Task: estimate the DFT (PBE) result for YCoGa5 (space group P4/mmm).
Answer: a-axis length 4.229 angstrom and cell parameter along the c axis 6.834 angstrom
As measured, it has a = 4.213, c = 6.793 Å (HoCoGa5-type tetragonal, single crystal, 296 K, single-crystal X-ray diffraction).

Task: estimate the DFT (PBE) result for a film with its surfaces parallel to the (10-10) planes of Ta2C (≈8-Å-thick layer).
Answer: a-axis length 3.123 angstrom, b-axis lattice constant 4.964 angstrom, average nearest-neighbor distance 2.151 angstrom and vertical distance between the top and bottom atoms 6.756 angstrom

Q: What does DFT (PBE) give for Br incorporated on the Se sublattice (site 2 of 2) in KSbSe2 (space group P2/c) (substitution level 1/16)?
A: The a-axis length is 6.605 angstrom, the b-axis lattice constant is 6.646 angstrom, the cell parameter along the c axis is 13.65 angstrom, the mean shortest interatomic distance from the doping site is 3.259 angstrom and the lattice volume change on a per-atom basis is -0.694 %.

Task: estimate the r2SCAN meta-GGA result for Cs2SnBrI5 (space group I4mm).
Answer: a-axis length 8.316 angstrom and cell parameter along the c axis 11.67 angstrom

Task: estimate the DFT-LDA result for rhombohedral NaNbO3 (space group R3c).
Answer: a-axis length 5.425 angstrom and cell parameter along the c axis 13.57 angstrom
As measured, it has a = 5.486, c = 13.73 Å (84 K, diffraction).

Task: estimate the DFT (PBEsol) result for Pt2Ga3 (space group P-3m1).
Answer: a-axis length 4.254 angstrom, cell parameter along the c axis 5.215 angstrom, crystal density 12.18 g/cc, average nearest-neighbor distance 2.527 angstrom and separation of the closest pair of atoms 2.510 angstrom
When it is measured, a = 4.22, c = 5.17 Å (D5_13).

Q: What does PBE+D3(BJ) give for TaWS2Se2 (space group P-6m2)?
A: The a-axis length is 3.283 angstrom and the cell parameter along the c axis is 12.41 angstrom.

Q: What does DFT (PBEsol) give for F at a substitutional site in a sheet of C (at an equibiaxial in-plane strain of +3.2%, 1 of every 32 replaced)?
A: The a-axis length is 2.541 angstrom, the vertical distance between the top and bottom atoms is 1.527 angstrom, the average distance from the impurity site to the 3 nearest atoms is 2.020 angstrom and the areal strain based on area per atom is 0.000 %.

Task: estimate the DFT (PBEsol) result for BaNiS2 (space group P4/nmm).
Answer: a-axis length 4.344 angstrom and cell parameter along the c axis 8.782 angstrom
Measurements on it find a = 4.44, c = 8.912 Å (300 K, synchrotron powder XRD).

Task: estimate the DFT (PBEsol) result for hcp Pd.
Answer: a-axis length 2.719 angstrom and cell parameter along the c axis 4.558 angstrom

Task: estimate the DFT (PBEsol) result for In3GaAl2P6 (space group P3m1).
Answer: a-axis length 4.005 angstrom and cell parameter along the c axis 19.70 angstrom

Q: What does DFT (PBE) give for TaWSi4 (space group C2/m)?
A: The a-axis length is 8.656 angstrom, the b-axis lattice constant is 3.258 angstrom and the cell parameter along the c axis is 6.520 angstrom.

Task: estimate the DFT (PBE) result for Ag incorporated on the Ni sublattice in CoNiSi4 (space group P4/mmm) (substitution level 1/4).
Answer: a-axis length 3.854 angstrom, cell parameter along the c axis 5.472 angstrom, average distance from the impurity site to the 8 nearest atoms 2.509 angstrom and lattice volume change on a per-atom basis 4.270 %

Q: What does PBE+D3(BJ) give for Sb incorporated on the S sublattice (site 2 of 3) in ordered MoS1.5Se0.5 (space group P3m1) (Sb doping level: 8.33%)?
A: The a-axis length is 3.202 angstrom, the cell parameter along the c axis is 12.19 angstrom, the average distance from the impurity site to the 3 nearest atoms is 2.725 angstrom and the lattice volume change on a per-atom basis is 1.112 %.

Q: What does r2SCAN meta-GGA give for Sn incorporated on the In sublattice (site 3 of 3) in In5Ga2AlSb8 (space group Amm2) (Sn doping level: 10%)?
A: The a-axis length is 4.544 angstrom, the b-axis lattice constant is 18.15 angstrom, the cell parameter along the c axis is 12.85 angstrom, the average distance from the impurity site to the 4 nearest atoms is 2.866 angstrom and the lattice volume change on a per-atom basis is 1.039 %.

Task: estimate the r2SCAN meta-GGA result for Sn incorporated on the In sublattice in In2GaTe3 (space group P-3m1) (Sn doping level: 25%).
Answer: a-axis length 4.359 angstrom, cell parameter along the c axis 10.62 angstrom, average distance from the impurity site to the 6 nearest atoms 3.152 angstrom and lattice volume change on a per-atom basis 1.532 %